Calculated properties

[HSE06] lanthanum oxide bromide [P4/nmm, No. 129]: computed energy band gap = 5.43 eV; vs expt.: band gap = 5.35 eV (powder, diffuse reflectance)